Simulation summary

Within r2SCAN meta-GGA, the (10-10) surface plane of nickeline (nickel monoarsenide) (space group P63/mmc, no. 194) (6.2-Å-thick slab) is found to have a vacuum work function of 5.08 eV.
The (10-10) surface plane of AgYSi (space group P-62m, no. 189) (12.0-Å-thick slab) was studied in DFT (PBEsol), where its vacuum work function equals 2.97 eV.
Within DFT (PBEsol), the (110) surface of eta-AuSn4 (space group Ccce) (8.6 Å film) is found to have a vacuum work function of 4.15 eV.
Within revPBE, the (001) surface of Ta (space group Pm-3n) (5.9 Å film) is found to have a vacuum work function of 3.50 eV. In the lab, Ta (Im-3m) shows a work function of 4.15 eV (single crystal, (001) face).
Within DFT-LDA, the (111) surface plane of nickel disilicide (space group Fm-3m, no. 225) (15.6-Å-thick slab) is found to have a vacuum work function of 4.66 eV. As measured, NiSi2 (Fm-3m) has a work function of 5.03 eV.
Within DFT (PBEsol), the (11-20) surface plane of Nb3TaN4 (space group P-6m2, no. 187) (4.4-Å-thick slab) is found to have a vacuum work function of 4.09 eV.
Within PBE+D3(BJ), an isolated sheet of SnGeSe4 (space group P2/m, no. 10) (2-layer-thick film) (remark: doubtful) is found to have a vacuum work function of 5.67 eV.
Within DFT (PBE), the (100) surface of BaAl4 (space group I4/mmm) (9.0 Å film) is found to have a vacuum work function of 3.47 eV.
The (001) surface of rutile VO2 (space group P42/mnm) (5.7 Å film) was studied in DFT (PBE), where its vacuum work function equals 4.84 eV. Experimentally, VO2 (P21/c) has a work function of 4.81 eV.
Within r2SCAN+rVV10, the (11-20) surface plane of NiCo2Fe3 (space group P-3m1, no. 164) (6.0-Å-thick slab) is found to have a vacuum work function of 4.99 eV.
The (10-10) surface of RuCu2Al6 (space group P-3m1) (7.1 Å film) was studied in r2SCAN meta-GGA, where its vacuum work function equals 4.36 eV.
Within BLYP, the (10-10) surface plane of hexagonal nickel monoselenide (6.3-Å-thick slab) is found to have a vacuum work function of 4.89 eV.
Within r2SCAN meta-GGA, the (001) surface plane of NbPSe (space group Immm, no. 71) (18.6-Å-thick slab) is found to have a vacuum work function of 5.17 eV.
Within DFT (PBE), the (001) surface plane of C54-titanium disilicide (6.4-Å-thick slab) is found to have a vacuum work function of 3.78 eV. As measured, TiSi2 (Fddd) has a work function of 3.95 eV.
Within AM05, the (110) surface plane of InCdAg (space group Fmmm, no. 69) (7.0-Å-thick slab) is found to have a vacuum work function of 3.91 eV.
The (11-20) surface plane of calcium subnitride (space group R-3m, no. 166) (3.6-Å-thick slab) was studied in DFT (PBEsol), where its vacuum work function equals 2.06 eV. In experiments on Ca2N (R-3m), the work function is 2.6 eV (photoemission).
The (100) surface plane of Al2NiNb (space group I-4m2, no. 119) (3.8-Å-thick slab) was studied in DFT (PBE), where its vacuum work function equals 3.92 eV.
The (100) surface plane of Pb4AuRh (space group I422, no. 97) (13.9-Å-thick slab) was studied in DFT (PBEsol), where its vacuum work function equals 3.80 eV.
The (001) surface of TaW2 (space group Fmmm) (20.2 Å film) was studied in DFT (PBEsol), where its vacuum work function equals 4.88 eV.
The (001) surface of CoAl (space group C2/m) (15.5 Å film) was studied in DFT-LDA (remark: doubtful), where its vacuum work function equals 4.56 eV.
Within r2SCAN meta-GGA, a thin film exposing the (010) face of nickel monogermanide (thickness: approx. 10 Å) is found to have a vacuum work function of 4.67 eV.
Within DFT (PBE), the (110) surface plane of L10 PtNi (11.5-Å-thick slab) is found to have a vacuum work function of 5.26 eV.
The (110) surface plane of WTaO4 (space group I41md, no. 109) (9.8-Å-thick slab) was studied in r2SCAN meta-GGA, where its vacuum work function equals 4.98 eV.
Within DFT-LDA, an isolated sheet of SnTiS4 (space group C2/m, no. 12) (1L) is found to have a vacuum work function of 6.49 eV.
The (110) surface plane of Ru2TaTi (space group P4/mmm, no. 123) (8.7-Å-thick slab) was studied in rVV10, where its vacuum work function equals 4.82 eV.
Within r2SCAN meta-GGA, Br substituting for Te (site 1 of 2) in a sheet of MoSeTe (25% Br) (remark: doubtful) is found to have a vacuum work function of 4.96 eV.
The (110) surface plane of MoWGe4 (space group Cmme, no. 67) (8.1-Å-thick slab) was studied in DFT (PBEsol), where its vacuum work function equals 4.71 eV.
An isolated sheet of niobium(IV) selenide (space group P63/mmc, no. 194) (5-layer-thick film) was studied in r2SCAN+rVV10, where its vacuum work function equals 5.79 eV. Measurements on NbSe2 (P63/mmc) find a work function of 5.9 eV.
Within DFT-LDA, the (101) surface plane of manganese distannide (space group I4/mcm, no. 140) (10.3-Å-thick slab) is found to have a vacuum work function of 4.54 eV.
Within DFT (PBEsol), the (001) surface plane of MnP-type vanadium(II) sulfide (5.7-Å-thick slab) is found to have a vacuum work function of 4.53 eV.
Within DFT-LDA, the (0001) surface plane of 4H hexagonal metallic silver (16.4-Å-thick slab) is found to have a vacuum work function of 4.91 eV. In the lab, Ag (phase not stated) shows a work function of 4.5 eV (W0 in W = W0 + alpha T, extrapolated to 0 K, thermionic emission).
The (001) surface plane of orthorhombic iron tetraboride (6.0-Å-thick slab) was studied in r2SCAN meta-GGA (remark: doubtful), where its vacuum work function equals 5.44 eV.